Simulation summary

We ran DFT-r2SCAN on ZrVAg in P4/nmm, #129 (5 GPa) and found that its change in volume is -3.856 %.
When YMoN3 in Ama2 is calculated with WC (remark: doubtful), the mean electron effective mass is 0.66 electron masses.
When AgC2N3 in Pnma (-1% biaxial strain in the (001) plane) is calculated with DFT-r2SCAN, the volume is 14.6 Å³ per atom. Experiment gives unstrained AgC2N3 (Pnma) a volume of 14.53 Å³/atom (diffraction).
We ran DFT-r2SCAN on NbTi<sub>2</sub>C<sub>2</sub>N in Amm2, #38 and found that its density of states within about 0.2 eV of the Fermi level is 0.818 states/eV per atom.
We ran r2SCAN+D3(BJ)-ATM on chalcopyrite magnesium silicon arsenide (0.5 GPa) and found that its static dielectric constant is 10.7.
When NaRuF6 in P312 is calculated with r2SCAN+SOC, the largest spin moment on one atom is 2.180 μB and the largest orbital moment on one atom, in size is 0.031 μB.
We ran BLYP on AlB2-type calcium disilicide in P6/mmm, #191 (2.5 GPa) and found that its theoretical band gap is 0.00 eV. When CaSi2 (6-layer polytype, R-3m) at ambient pressure is measured, the band gap is 0 eV (metallic, no gap).
We ran DFT-PBEsol on HfNbTa<sub>2</sub>Ge<sub>2</sub> in Cmcm, #63 (remark: without LO-TO splitting) and found that its highest zone-center phonon frequency is 271 cm⁻¹.
We ran r2SCAN+rVV10 on LiMnCl6 in C2/m (on the lattice of LiTcCl6) (remark: without LO-TO splitting) and found that its highest zone-center phonon frequency is 373 cm⁻¹.
We ran DFT-PBEsol on In<sub>5</sub>P<sub>2</sub>As<sub>2</sub>Sb in R3m, #160 and found that its elastic constant C44 is 22.78 GPa, its Poisson's ratio (Hill average) is 0.303, its Vickers hardness (empirical estimate) is 3.820 GPa, its longitudinal speed of sound in a polycrystal is 4.094 km/s, its transverse speed of sound in a polycrystal is 2.178 km/s and its elastic Debye temperature is 237.9 K.
We ran DFT (LDA) on alpha-oxygen (O) (3 GPa) and found that its largest spin moment on one atom is 1.000 μB.
When Li<sub>2</sub>CdBr<sub>4</sub> in P-42m, #111 is calculated with DFT-r2SCAN, the density is 3.636 g/cm³, the mean distance to the nearest neighbour is 2.546 Å, the lattice constant a is 5.904 Å, the lattice constant c is 5.843 Å and the mean distance from the Cd site to its 4 nearest neighbours is 2.622 Å.
We ran r2SCAN+SOC on Zr<sub>4</sub>CuZn in P4/mmm, #123 and found that its volume is 19.8 Å³ per atom.
When Al<sub>7</sub>P<sub>3</sub>As<sub>4</sub> in R3m, #160 is calculated with PET-OMAD-S (machine-learned potential), the volume is 21.8 Å³ per atom.
We ran DFT-r2SCAN on Sc3PdN in I4/mcm (on the lattice of Sc3PdO) and found that its mean distance to the nearest neighbour is 2.319 Å and its mean distance from the N site to its 6 nearest neighbours is 2.207 Å.
When Mg<sub>3</sub>HfTi<sub>2</sub>Ir<sub>3</sub>Ga<sub>3</sub> in Imm2, #44 is calculated with DFT-PBEsol (remark: doubtful), the mean electronic relative permittivity is 20.71 and the long-wavelength refractive index (mean over directions) is 4.550.
When Hg4SSe2Te in C2/m is calculated with DFT-PBEsol, the theoretical band gap is 0.00 eV.
When BaHN in I4mm is calculated with DFT-PBEsol, the hole mass (harmonic mean over directions) is 0.718 m_e, the shear modulus (Hill average) is 19.05 GPa, the Young's modulus (Hill average) is 50.86 GPa, the elastic constant C11 is 95.92 GPa and the elastic constant C12 is 27.19 GPa.
When In<sub>2</sub>AlNAs<sub>2</sub> in I-4m2, #119 (+1% biaxial (001) strain at constant perpendicular cell length) is calculated with PET-OMat-S (machine-learned potential), the energy relative to the unstrained cell is 2.207 meV/atom and the mean in-plane stress, positive in tension is 1.532 GPa.
We ran DFT-r2SCAN on LaGeTaO<sub>6</sub> in P-31c, #163 and found that its formation energy is -2.92 eV per atom.
When monoclinic RbCN is calculated with PET-OMat-S (machine-learned potential), the shear modulus (Hill average) is 4.71 GPa, the Young's modulus (Hill average) is 12.86 GPa, the highest zone-centre vibration of the computed cell is 2117 cm⁻¹, the Poisson's ratio (Hill average) is 0.365, the longitudinal speed of sound in a polycrystal is 3.130 km/s and the transverse speed of sound in a polycrystal is 1.444 km/s.
We ran DFT (LDA) on WPt<sub>2</sub>Ni in I4/mmm, #139 (in the unit cell of WRu<sub>2</sub>Ni) and found that its net magnetic moment is 0.00 μB per atom.
We ran MACE-MPA-0 (machine-learned potential) on Ti<sub>3</sub>TaGa<sub>2</sub>N<sub>2</sub> in P3m1, #156 and found that its bulk modulus is 163 GPa.
We ran DFT-PBEsol on Hf5Te in C2/m and found that its lowest optical phonon at the zone centre (negative if imaginary) is 62.71 cm⁻¹.
When Mn<sub>2</sub>Pb in P6<sub>3</sub>/mmc, #194 is calculated with DFT-r2SCAN, the net magnetic moment is 2.62 μB per atom.
When BaHfSe<sub>3</sub> in R-3c, #167 is calculated with SOGGA11-X, the theoretical band gap is 3.02 eV.
We ran DFT-HSE06 on rock-salt barium oxide in Fm-3m, #225 and found that its theoretical band gap is 3.28 eV. When it is measured, the band gap is 3.9 eV.
When In<sub>4</sub>Te<sub>2</sub>SeS in R3m, #160 is calculated with r2SCAN+rVV10, the hole mass (harmonic mean over directions) is 0.174 m_e.
When BeZn3S2Se2 in Cmm2 (-1% biaxial strain in the (001) plane) is calculated with PET-OMat-S (machine-learned potential), the energy relative to the unstrained cell is 1.226 meV/atom and the mean in-plane stress, positive in tension is -0.982 GPa.
When W<sub>3</sub>Zn<sub>2</sub>CdAl<sub>6</sub> in Fmmm, #69 is calculated with DFT-PBEsol (remark: doubtful: it relaxed to a cell whose proportions differ from the given one's by over 8%), the longitudinal speed of sound in a polycrystal is 5.808 km/s, the transverse speed of sound in a polycrystal is 3.438 km/s and the elastic Debye temperature is 459.4 K.
We ran DFT-HSE06 on Ga<sub>2</sub>NAs in P-4m2, #115 (under +4.5% shear between [110] and [001]) and found that its theoretical smallest direct gap is 0.551 eV, its energy relative to the unstrained cell is 8.103 meV/atom and its shear stress is 3.494 GPa.
When ordered Cd<sub>0.75</sub>Hg<sub>0.25</sub>Te in Pmm2, #25 is calculated with DFT-r2SCAN (remark: without LO-TO splitting), the highest zone-center phonon frequency is 151 cm⁻¹.